lanthanum oxyfluoride (LaOF) [F4̄3m], (110) surface plane, 8.2-Å-thick slab; LDA (remark: doubtful: it includes the strain energy of another functional's geometry); surface formation energy: 0.95 J/m2
HfIrSi₂(100) slab [Pmn2₁], 6.1-Å-thick slab; GGA-PBE; D(E) averaged from about 0.2 eV below to about 0.2 eV above E_F: 0.508 states/eV per atom
magnesium thioaluminate (MgAl₂S₄) [R3̄m], atomically thin sheet, 2-layer slab; PBE+D3(BJ); reciprocal of the direction-averaged inverse hole effective mass: 0.671 m0
potassium bromide (KBr) [R3̄m], tellurium replacing bromine, 1-in-16 doping, with -2.4% equibiaxial strain parallel to (111); PBE+D3; net spin magnetisation per cell: 1 Bohr magnetons; largest on-site spin moment: 0.796 Bohr magnetons
cubic boron phosphide(110) slab, 6.4-Å-thick slab; PBE+D3(BJ) (remark: doubtful: it includes the strain energy of another functional's geometry); surface formation energy: 2.42 J/m2
lead aluminate (PbAl₂O₄) [Ama2]; GGA-PBEsol; ρ: 5.437 g/cm^3; mean nearest-neighbour distance: 1.838 Å; lattice parameter a: 8.466 Å; lattice parameter b: 9.211 Å; c: 5.094 Å; Al–neighbour distance averaged over the 4 closest atoms: 1.765 Å [measured: a = 8.458, b = 9.234, c = 5.07 Å (diffraction, on the paper's own axes); PbAl2O4 (P21): density 5640 kg/m³]
ScInN₂ [R3̄m], neutral vacancy on the nitrogen sublattice, 28 atoms per supercell, pure elements as reference; GGA-PBEsol; formation energy: 2.87 eV
CoPd [R-3m], (11-20) surface, 7.9 Å film; GGA-PBEsol; surface formation energy: 2.07 J/m2